DFT results

PBEsol+DMFT run on monoclinic CrAu4 (C2/m) finished: max. long-lived d moment (PM state) = 4.329 Bohr magnetons, max. instantaneous d moment = 4.415 Bohr magnetons
GGA-PBEsol run on triclinic ordered InAl0.5Ga0.5Se3 (P1), P = 8 GPa (remark: doubtful) finished: mean high-frequency relative permittivity = 9.854, n_avg (long-wavelength limit, mean over directions) = 3.139
r²SCAN run on SiSn (I213) finished: volume per atom = 24.6 Å^3/atom
PET-MAD-S 1.6 (machine-learned potential) run on rhombohedral Al7P2As3Sb2 (R3m) finished: shear modulus (VRH average) = 37.13 GPa, Young's modulus (Voigt–Reuss–Hill average) = 93.50 GPa, stiffness matrix element C11 = 117.8 GPa, stiffness matrix element C12 = 40.20 GPa, stiffness matrix element C13 = 32.95 GPa, stiffness matrix element C33 = 134.9 GPa
MACE-MPA-0+D3(BJ) (machine-learned potential) run on trigonal Se, ε_[1-100] = +0.75%, uniaxial finished: volume per atom = 28.8 Å^3/atom; vs observed: unstrained Se (P3221): volume = 27.10 Å³/atom (diffraction)
GGA-PBEsol run on trigonal VZrPtS6 (P3m1), constrained to the HfZrPtS6 lattice finished: density of electronic states g(E) within roughly 0.2 eV on either side of the Fermi level = 0.392 states/eV per atom, near-EF spin polarization = 77.63 %, largest single-site spin moment (m_max) = 1.660 Bohr magnetons
HSE06 run on rhombohedral ordered LiMg0.5Zn0.5N (R3m) finished: calculated electronic band gap = 2.63 eV
MACE-MPA-0 (machine-learned potential) run on BaNi3Cu2 (P6/mmm) finished: min. optical phonon freq. at Γ (imag. as negative) = 55.13 cm⁻¹
LDA run on MgYPt4 (F-43m), on the lattice of MgYNi4 finished: density of electronic states g(E) within roughly 0.2 eV on either side of the Fermi level = 0.374 states/eV per atom
r2SCAN+rVV10 run on NbAl (Cmmm) finished: calculated electronic band gap = 0.00 eV
N12 run on rhombohedral Zr2Ru3Si (R-3m) finished: formation energy per atom = -0.67 eV/atom
HSE06+D3(BJ) run on 3R-NbS2 (R3m), shear strain of +4.5% between the [11-20] and [0001] directions finished: calculated electronic band gap = 0.00 eV; vs observed: unstrained NbS2 (P63/mmc): band gap = 0 eV (a metal, no gap)
MACE-MPA-0 (machine-learned potential) run on tetragonal AgBPbO4 (I-4) finished: incompressibility = 70 GPa
rVV10 run on cubic Fe3PdN (Pm-3m) finished: calculated electronic band gap = 0.00 eV
PET-OMAD-S (machine-learned potential) run on hexagonal ordered Ge0.25Si0.75 (P-6m2) finished: shear modulus (VRH average) = 47.68 GPa, Young's modulus (Voigt–Reuss–Hill average) = 119.9 GPa, stiffness matrix element C11 = 149.2 GPa, stiffness matrix element C12 = 55.07 GPa, stiffness matrix element C13 = 38.28 GPa, stiffness matrix element C33 = 180.6 GPa
GGA-PBEsol run on orthorhombic La2Cu3Si (Pmm2) finished: ρ = 6.724 g/cm³, average nearest-neighbor distance = 2.636 Å, lattice parameter a = 4.048 Å, unit cell dimension b = 4.128 Å, lattice constant c = 7.338 Å, average distance from the Cu site to its first coordination shell = 2.416 Å